We ran PET-OMat-S (machine-learned potential) on HfTi3AlN3 in P-6m2 (+1% uniaxial strain along [11-20]) and found that its V/N is 12 Å^3/atom.

When CuGa5Se8 in P-42m is calculated with PET-OMat-S+D3(BJ) (machine-learned potential), the V/N is 23 Å^3/atom.

When Pb6ZnSe7 in R-3m (+1.2% uniaxial strain along [0001]) is calculated with PET-OMAD-S (machine-learned potential), the V/N is 27 Å^3/atom.

We ran GFN1-xTB (tight binding) on hexagonal-diamond Ge in P63/mmc and found that its V/N is 24 Å^3/atom. In experiments on Ge (Fd-3m), the volume is 22.63 Å³/atom (diffraction).